With HSE, we obtain for ordered In$_{0.5}$Al$_{0.5}$P [P-4m2] ((110)-plane biaxial strain: +1.5%, cell clamped out of plane) a calculated VBM–CBM gap of 2.2 eV. When In0.5Al0.5P (alloy, F-43m) is measured, the smallest direct gap is 2.69 eV (film, 5 K). Calculations on Ba2H3Br [P-3m1] with r²SCAN yield a calculated VBM–CBM gap of 2.7 eV. Calculations on MgSn$_5$ [P-62m] (+1.5% [0001] uniaxial strain) with GGA-PBEsol yield a calculated VBM–CBM gap of 0.0 eV. With MS2, we obtain for WNi3 [I4/mmm] (at 5 GPa) a calculated VBM–CBM gap of 0.0 eV.